First-principles data

## anatase titanium dioxide (space group I4$_{1}$/amd), at a pressure of 7.5 GPa
GFN1-xTB (tight binding) results
mean atomic volume: 10 Å^3/atom
observed: TiO2 (I41/amd) at ambient pressure: volume = 11.37 Å³/atom (298 K, diffraction)